Calculated properties

Within r2SCAN+D3(BJ), PbSnAs2 (R3m) is found to have a volume of 33.6 Å³ per atom.
Within DFT-LDA, tetragonal S2Sn (#87) (-0.75% uniaxial strain along [001]) is found to have a volume of 26.4 Å³ per atom.
Within rVV10, hexagonal MoSe8W3 (#187) is found to have a volume of 21.4 Å³ per atom.
Within MACE-MPA-0 (machine-learned potential), tetragonal Al2LaO6Y (#121) (at 3 GPa) is found to have a volume of 10.6 Å³ per atom.
TiTa (Cmmm) (+2% biaxial strain in the (001) plane) was studied in SevenNet-0 (machine-learned potential), where its volume equals 17.8 Å³ per atom.
rhombohedral Al10CuTa (#148) was studied in EAM (force field) (remark: doubtful: it relaxed to a cell whose proportions differ from the given one's by over 8%), where its volume equals 16.4 Å³ per atom.
Within PET-MAD-S 1.6 (machine-learned potential), rhombohedral LiO3Os (#167) (+1.5% biaxial strain in the (10-10) plane) is found to have a volume of 9.9 Å³ per atom.
Within MACE-MPA-0 (machine-learned potential), tetragonal MgNb2O6 (#136) (-0.5% biaxial strain in the (001) plane) is found to have a volume of 11.8 Å³ per atom. When unstrained MgNb2O6 (Pbcn) is measured, the volume is 11.31 Å³/atom (diffraction).
Within DFT-LDA, tetragonal Ba2O6SnTi (#123) (+1.5% uniaxial strain along [100]) is found to have a volume of 13.2 Å³ per atom.
Within DFT (PBE), Bi2O3 (R-3c) is found to have a volume of 16.9 Å³ per atom. In experiments on Bi2O3 (P-421c), the volume is 16.91 Å³/atom (diffraction).
trigonal AlAsB2P2 (#156) (+3% biaxial strain in the (10-10) plane) was studied in DFT (PBEsol), where its volume equals 15.1 Å³ per atom.
orthorhombic Ge2PtZr (#31) (+2.4% biaxial strain in the (010) plane) was studied in DFT (PBEsol), where its volume equals 17.7 Å³ per atom.